{"formula": "MgVAsP", "sg": "P-3m1", "case": "periodic 4/4 multilayer", "xc": "DFT (PBE)", "magnetic moment [μB/atom]": 0.18}
{"formula": "BaSrTiRuO₆", "sg": "P4mm", "case": "periodic 1/1 multilayer", "xc": "DFT (PBEsol)", "remark": "doubtful", "magnetic moment [μB/atom]": 0.00}
{"formula": "CoIr", "sg": "R-3m", "case": "periodic 1/1 multilayer", "xc": "DFT (PBE)", "remark": "not the ground state", "magnetic moment [μB/atom]": 0.86}
{"formula": "Cu2Co2N", "sg": "P4/mmm", "xc": "rSCAN", "magnetic moment [μB/atom]": 0.64}
{"formula": "V₃Mn₃SnPb", "sg": "P-6m2", "case": "periodic 1/1 multilayer", "xc": "DFT (r2SCAN)", "remark": "doubtful", "magnetic moment [μB/atom]": 0.49}
{"formula": "Mn₂Co₂SbAs", "sg": "P-4m2", "case": "periodic 2/2 multilayer", "xc": "DFT (r2SCAN)", "remark": "doubtful", "magnetic moment [μB/atom]": 1.01}
{"formula": "WVS₂Te₂", "sg": "P3m1", "xc": "PBE+D3(BJ)", "magnetic moment [μB/atom]": 0.12}
{"formula": "YFeCuNi₃", "sg": "P-6m2", "xc": "DFT (PBEsol)", "magnetic moment [μB/atom]": 0.54}
{"formula": "CrFeCN", "sg": "P3m1", "case": "1 + 1 superlattice", "xc": "BLYP", "magnetic moment [μB/atom]": 0.60}
{"formula": "FeCoPtNi", "sg": "Pmmm", "xc": "DFT (PBE)", "magnetic moment [μB/atom]": 1.41, "observed": "Fe0.25Co0.25Ni0.25Pt0.25 (alloy, Fm-3m): saturation moment per atom 1.464 μB (magnetization isotherm at 50 K)"}
{"formula": "Fe₂CoNi₂", "sg": "Cm", "xc": "RPBE", "magnetic moment [μB/atom]": 1.65}
{"formula": "fcc Ni", "xc": "DFT (PBE)", "magnetic moment [μB/atom]": 0.62, "observed": "saturation moment per atom 0.604 μB (fcc, 0 K)"}
{"formula": "Mn2Cd2AsPI2", "sg": "P3m1", "case": "1 + 1 superlattice", "xc": "r²SCAN+rVV10", "magnetic moment [μB/atom]": 1.12}
{"formula": "FeCo₂CSn", "sg": "P4/mmm", "xc": "DFT (PBE)", "magnetic moment [μB/atom]": 0.48}
{"formula": "PdCo₂Pt", "sg": "C2/m", "xc": "DFT (PBEsol)", "magnetic moment [μB/atom]": 1.06}
{"formula": "MnNi₃Al₂Zn₂", "sg": "P4mm", "case": "periodic 2/2 multilayer", "xc": "WC", "magnetic moment [μB/atom]": 0.30}
{"formula": "VCo₃", "sg": "I4/mmm", "xc": "PW91", "magnetic moment [μB/atom]": 0.46}
{"formula": "FeMoCo3Pt3", "sg": "Pmm2", "case": "2 + 2 superlattice", "xc": "DFT (PBE)", "magnetic moment [μB/atom]": 0.86}
{"formula": "Y₂Fe₂CuNi₆Pt", "sg": "P-6m2", "case": "periodic 2/2 multilayer", "xc": "DFT (PBEsol)", "magnetic moment [μB/atom]": 0.59}
{"formula": "MnFePtNi", "sg": "R3m", "xc": "LDA (VWN)", "remark": "not the ground state", "magnetic moment [μB/atom]": 1.59}
{"formula": "Ag₄CoCuSn₂", "sg": "Pm", "case": "periodic 1/1 multilayer", "xc": "DFT (PBEsol)", "magnetic moment [μB/atom]": 0.08}
{"formula": "Ni₂MnIn", "sg": "Fm-3m", "xc": "DFT (PBEsol)", "magnetic moment [μB/atom]": 1.03, "observed": "saturation moment per atom 1.143 μB (low-temperature magnetization)"}
{"formula": "BiFeO3", "sg": "R3c", "xc": "revTPSS", "remark": "not the ground state", "magnetic moment [μB/atom]": 0.67, "observed": "BiFeO3 (perovskite): saturation moment per atom 0.01 μB (in a saturating field, 5 K, weak ferromagnetism of canted antiferromagnet, epitaxial film, SQUID magnetometry)"}
{"formula": "TiNbCrN₃", "sg": "P-3m1", "xc": "DFT (PBEsol)", "magnetic moment [μB/atom]": 0.37}